Al₃Ga₂P₂As₃ in Cm, No. 8 by DFT-LDA -> hole mass (harmonic mean over directions) 0.218 m_e
RuFeBi₂O₆ in R3, No. 146 by PET-OMat-S (machine-learned potential) -> volume 13.2 Å³ per atom
YCo2Ge2 in I4/mmm, neutral Co vacancy, 25-atom cell by DFT (PBEsol) (remark: doubtful: the average over energy may be far from the value at the Fermi level itself, and can even change the other way) -> density of states within about 0.4 eV of the Fermi level 0.652 states/eV per atom
PtIrGe₂ in Pmc2₁, No. 26 by DFT (PBE) -> density of states within about 0.2 eV of the Fermi level 0.166 states/eV per atom
SrCaPCl in P4/mmm, (110) surface, 15.2 Å film by rSCAN -> electron affinity 2.57 eV
PtPdSe₂S₂ in P-1, No. 2 by vdW-DF-cx -> calculated smallest direct gap 0.728 eV
TaTiSi₄ in Amm2, No. 38 by DFT (PBE) -> density of states within about 0.2 eV of the Fermi level 0.457 states/eV per atom
rhombohedral antimony(0001) surface in R-3m, No. 166, 7.4 Å film by DFT-LDA (remark: doubtful: it includes the strain energy of another functional's geometry) -> surface energy 0.33 J/m²
zinc metastannate (ZnSnO₃) in C2/m, No. 12, (001) surface plane, 15.3 Å film by DFT (PBE) -> electron affinity 6.09 eV
SnGe₂ in P-3m1, No. 164, Sb_Sn defect, 1 in 8 by PET-OMat-S (machine-learned potential) -> substitution energy 0.05 eV
rock-salt lithium chloride, neutral Hᵢ defect, 32-atom cell by MS2 -> net spin moment of the cell 1 μB, largest spin moment on one atom 0.231 μB
AgNO2 in Imm2 by DFT-LDA -> calculated band gap 0.77 eV
Al₂CS in R3m, No. 160, P_C defect, under -2% of biaxial strain in the (0001) plane (on the ordered crystal's own axes), 1 in 7 by DFT-LDA -> substitution energy -0.62 eV
thallium hexafluorosilicate (Tl₂SiF₆) in Fm-3m, No. 225, neutral V_Tl defect, 36-atom cell by DFT (PBE) -> net spin moment of the cell 0.999 μB, largest spin moment on one atom 0.444 μB
HfNbO4 in Pmmn, (100) surface, 3.6 Å film by PW91 -> work function 3.50 eV
cadmium diarsenide (CdAs₂) in I4₁22, No. 98, neutral V_Cd defect, 24-atom cell by TASK -> calculated widest gap near the Fermi level 1.120 eV, calculated gap between filled and empty levels 0.000 eV [experiment: undoped CdAs2 (tetragonal, I4122): band gap = 1.0 eV]
diplatinum silicide (Pt₂Si) in P-62m, No. 189, (10-10) surface plane, 5.6 Å film by r2SCAN meta-GGA -> work function 5.21 eV [experiment: Pt2Si (I4/mmm): work function = 5.17 eV (photoemission in ultrahigh vacuum)]
Al₆PAs₅ in P3m1, No. 156, neutral P_As defect (site 4 of 5), 36-atom cell by DFT-LDA -> calculated widest gap near the Fermi level 1.277 eV, calculated gap between filled and empty levels 1.277 eV
Mo₂Ta₃(010) surface in Fmmm, No. 69, 9.2 Å film by BLYP -> calculated band gap 0.00 eV
Zn₃MgS₂Se₂ in P3m1, No. 156, neutral Seᵢ defect, 32-atom cell by DFT (PBE) -> largest shift of a host atom 0.990 Å
SnPbSe₂(100) surface in P4/nmm, No. 129, 6.5 Å film by DFT (PBEsol) -> calculated band gap 0.33 eV
ordered InP₀.₅As₀.₅ in P-4m2, No. 115, neutral V_As defect, 32-atom cell by HSE06 hybrid DFT (remark: doubtful: the step to a band edge, which was taken from another method's bands, may not hold here) -> calculated widest gap near the Fermi level 0.305 eV, calculated gap between filled and empty levels 0.000 eV
L10 NiFe in P4/mmm, (110) surface, 5.2 Å film by DFT (PBE) -> density of states within about 0.2 eV of the Fermi level 0.999 states/eV per atom, largest spin moment on one atom 2.992 μB
L12 NbZn3 in Pm-3m, neutral Nb vacancy, 32-atom cell, Zn-rich by optB88-vdW (remark: doubtful: it includes the strain energy of another functional's geometry) -> formation energy 1.57 eV
SnGe₂N₄ in P2₁/m, No. 11, neutral V_Sn defect, 28-atom cell by DFT (PBEsol) (remark: doubtful: the moment doesn't fit the electron count, so bands are partly filled on this k-mesh) -> net spin moment of the cell 3.449 μB, largest spin moment on one atom 0.690 μB
Co₃Ti₃SiGe₂ in P-6, No. 174 by MACE-MPA-0 (machine-learned potential) -> shear modulus (Hill average) 71.85 GPa, Young's modulus (Hill average) 190.3 GPa, highest zone-centre vibration of the computed cell 408.6 cm⁻¹, Poisson's ratio (Hill average) 0.324, longitudinal speed of sound in a polycrystal 6.410 km/s, transverse speed of sound in a polycrystal 3.268 km/s
ordered Hf₀.₇₅Zr₀.₂₅Se₂ in P-3m1, No. 164, I_Se defect (site 3 of 4), 1 in 24 by PBE+D3(BJ) -> lattice constant a 3.720 Å, lattice constant c 24.49 Å, mean distance from the doped site to its 3 nearest neighbours 2.961 Å, change in volume per atom 0.908 %
ordered WTe₁.₅S₀.₅ in Cm, No. 8 by rev-vdW-DF2 -> mean electron effective mass 0.60 electron masses
NbW₂VS₈ in Pmm2, No. 25, neutral antisite vanadium on the W sublattice (site 2 of 2), 24-atom cell by DFT-LDA -> density of states within about 0.4 eV of the Fermi level 0.508 states/eV per atom, net spin moment of the cell 0.001 μB, largest spin moment on one atom 0.000 μB
thortveitite-type indium germanate in C2/m, No. 12 by DFT (PBEsol) -> volume 13.0 Å³ per atom [experiment: volume = 12.54 Å³/atom (diffraction)]
hexagonal NiSe in P63/mmc, (10-10) surface, 12.7 Å film by DFT (PBEsol) -> density of states within about 0.2 eV of the Fermi level 0.658 states/eV per atom
rock-salt NaF in Fm-3m, (001) surface, 11.6 Å film by revPBE+D3(BJ) -> electron affinity 1.00 eV